Q: What does DFT (r2SCAN) give for ZrRh₅Al₄ (P4/mmm)?
A: The Zr 4d partial density of states at the Fermi level per eV per Zr atom is 1.03, the Rh 4d partial density of states at the Fermi level per eV per Rh atom is 0.23 and the Al 3p partial density of states at the Fermi level per eV per Al atom is 0.094.

Task: estimate the DFT (r2SCAN) result for BaSrAl4 (F-43m).
Answer: volume per atom 24.6 Å³ per atom

Task: estimate the DFT (r2SCAN) result for Sr₃ZnON₂ (P4/mmm).
Answer: bulk/shear modulus ratio 1.79, longitudinal speed of sound 5.34 km/s, transverse speed of sound 3.02 km/s, average sound velocity 3.36 km/s, characteristic Debye temperature Θ 379 K and κL,min 0.91 W m⁻¹ K⁻¹

Task: estimate the DFT (r2SCAN) result for Pd₃Ag₂Sn (Cmmm).
Answer: C44 74.2 GPa, C55 62.4 GPa and C66 46.5 GPa

Task: estimate the DFT (r2SCAN) result for CsTlSiF₆ (P312).
Answer: Cs 5p electron count per atom (filled states) 6.0, occupied Cs 5p band centre relative to the VBM -5.52 eV, Tl 6s electron count per atom (filled states) 1.9, occupied Tl 6s band centre relative to the VBM -1.57 eV, Tl 6p electron count per atom (filled states) 0.3 and occupied Tl 6p band centre relative to the VBM -3.20 eV

Q: What does r2SCAN+U give for Sr₃ZnNiO₆ (R3̄c)?
A: The electron band mass is 8.90 m_e.

Task: estimate the DFT (r2SCAN) result for TbCoGe (Pnma).
Answer: worst-axis ρ0λ 26.0 ×10⁻¹⁶ Ω m²

Task: estimate the r2SCAN+U shifted to the HSE06 gap result for orthorhombic LaTiO₃ (Pnma).
Answer: refractive index along the a axis at 589 nm 2.87, index of refraction along b at a wavelength of 589 nm 2.45 and index of refraction along c at a wavelength of 589 nm 2.76

Task: estimate the DFT (r2SCAN) result for SrRuAl₄ (Pmma).
Answer: formation energy per atom -0.45 eV/atom

Q: What does r2SCAN+rVV10 give for Sc₄ZrSb₅ (Immm)?
A: The modulus of rigidity is 45.1 GPa, the elastic modulus (E) is 113 GPa, the Poisson's ratio ν is 0.26, the volumetric mass density is 5.85 g/cm³, the bulk modulus is 78.1 GPa and the Ranganathan–Ostoja-Starzewski anisotropy index is 1.2.

Task: estimate the r2SCAN+rVV10 result for C20H22Mo2N2O8 (P-1).
Answer: H–C nearest-neighbor distance 1.08 Å, C–O nearest-neighbor distance 1.27 Å, N–C nearest-neighbor distance 1.34 Å, smallest carbon–carbon separation d_min 1.35 Å and Mo–O nearest-neighbor distance 2.09 Å

Task: estimate the r2SCAN+rVV10 result for Y₆Si₂SbSe₃ (C2/m).
Answer: ε2 at 3 eV excluding the intraband (Drude) term 8.7 and ε2 at 5 eV excluding the intraband (Drude) term 7.6

Task: estimate the DFT (r2SCAN) result for GdNi4P2 (P42/mnm).
Answer: modulus of rigidity 83.5 GPa, elastic modulus (E) 217 GPa, Poisson's ratio ν 0.30, volumetric mass density 8.37 g/cm³, bulk modulus 178 GPa and Ranganathan–Ostoja-Starzewski anisotropy index 0.21

Task: estimate the r2SCAN+rVV10 result for Sc2SeBr2 (R-3m).
Answer: bare intraband plasma frequency ħω_p 3.13 eV, lowest bare plasma energy over all polarisations 0.33 eV, energy of the lowest-lying plasmon 2.47 eV, width of the transparency window above the plasmon 2.14 eV, plasmonic quality factor −ε1/ε2 at 633 nm 0.13 and αs (opaque sample) 50 %

Q: What does r2SCAN+rVV10 give for Cs₂Y₂PuS₆ (C2/m)?
A: The average net Bader charge per Cs atom is 0.82 e, the average net Bader charge per Y atom is 2.03 e, the average net Bader charge per Pu atom is 1.98 e and the average net Bader charge per S atom is -1.28 e.

Task: estimate the DFT (r2SCAN) result for Ac(HSO₄)₃ (P6₃).
Answer: H–O nearest-neighbor distance 0.98 Å, S–O nearest-neighbor distance 1.45 Å and Ac–O nearest-neighbor distance 2.57 Å

Q: What does DFT (r2SCAN) give for Cs₄CaMg₃F₁₂ (R3̄m)?
A: The ab-plane effective electron mass is 0.48 m_e and the electron effective mass along c is 0.44 m_e.

Task: estimate the DFT (r2SCAN) result for ScRh₂In (P4/mmm).
Answer: intraband plasma frequency 2.57 eV, r.m.s. Fermi speed 6.12 ×10⁵ m/s, electrical resistivity times electron MFP 47.3 ×10⁻¹⁶ Ω m², minimum plasma frequency 2.35 eV, plasma frequency along the direction where it is highest 2.96 eV and product of bulk resistivity and mean free path (ρ0λ) along the optimal axis 34.7 ×10⁻¹⁶ Ω m²

Q: What does DFT (r2SCAN) give for WNi₆Ir (Fmmm)?
A: The volume-normalized absorption cross section of a small nanosphere in water (400–700 nm) is 10 μm²/μm³ and the volume-normalized absorption cross section of a small nanosphere in water (700–1350 nm) is 2.7 μm²/μm³.

Q: What does DFT (r2SCAN) give for BaCu₂F₆ (P2₁/m)?
A: The energy above the hull (EAH) is 30 meV per atom, the cohesive energy per atom is 4.29 eV/atom and the volumetric mass density is 4.75 g/cm³.

Task: estimate the DFT (r2SCAN) result for Pd₉PtIn₂ (P4/mmm).
Answer: mean imaginary part of the interband dielectric function from 800 to 2500 nm 59

Q: What does r2SCAN+rVV10 give for C16H38Br2N2O2 (P-1)?
A: The Bader volume averaged over C sites is 8.5 Å3, the Bader volume averaged over H sites is 5.8 Å3, the Bader volume averaged over O sites is 20.3 Å3, the Bader volume averaged over N sites is 7.2 Å3 and the Bader volume averaged over Br sites is 38.6 Å3.

Task: estimate the r2SCAN+U result for MnO(OH) (Pnma).
Answer: volume per atom 8.8 Å³ per atom
Measurements on it find a volume of 8.72 Å³/atom (diffraction).

Task: estimate the DFT (r2SCAN) result for Ni₇Pt₃ (C2/m).
Answer: Bader volume averaged over Ni sites 10.3 Å3 and Bader volume averaged over Pt sites 16.6 Å3

Q: What does DFT (r2SCAN) give for MnCu₃ (Pm3̄m)?
A: The colour parameter L* is 77, the colour parameter a* is -2, the CIE 1976 b* coordinate is -9 and the chroma (C*ab) is 9.

Task: estimate the r2SCAN+SOC result for CaAgSeBr (R-3m).
Answer: spin-splitting energy ΔE (VB) 0.00 meV, valence-band spin-splitting coefficient α 0.00 eV Å, conduction-band spin splitting 0.00 meV and coefficient α of the linear-in-k spin splitting in the conduction band 0.00 eV Å

Task: estimate the DFT (r2SCAN) result for La₂MgNi₄Ga₃ (P4̄m2).
Answer: formation energy per atom -0.47 eV/atom

Q: What does DFT (r2SCAN) give for ZnNbO3F (C2/m)?
A: The linear pressure coefficient of Eg is -9.0 meV/GPa, the theoretical band-gap deformation potential dE_g/d ln V is 1.21 eV, the theoretical dE_g^dir/d ln V is 1.26 eV and the bulk modulus is 134 GPa.

Task: estimate the DFT (r2SCAN) result for BaAu₁₁Si (C2/m).
Answer: Au–Si nearest-neighbor distance 2.46 Å, smallest gold–gold separation d_min 2.76 Å and Ba–Au nearest-neighbor distance 3.43 Å

Task: estimate the r2SCAN shifted to the HSE06 gap result for PbCeWO6 (P-31c).
Answer: ordinary index no at 589 nm (E ⊥ c) 2.42 and index of refraction along c at a wavelength of 589 nm 2.23

Q: What does DFT (r2SCAN) give for Ba₂CuZnO₂Se₂ (P3m1)?
A: The modulus of rigidity is 22.7 GPa, the elastic modulus (E) is 59.9 GPa, the Poisson's ratio ν is 0.32, the volumetric mass density is 5.45 g/cm³, the bulk modulus is 54.7 GPa and the Ranganathan–Ostoja-Starzewski anisotropy index is 0.08.

Task: estimate the DFT (r2SCAN) result for Sc₂Mg₂CuAgAu₂ (P4̄m2).
Answer: Bader volume averaged over Sc sites 11.1 Å3, Bader volume averaged over Mg sites 6.0 Å3, Bader volume averaged over Cu sites 21.8 Å3, Bader volume averaged over Ag sites 24.9 Å3 and Bader volume averaged over Au sites 31.1 Å3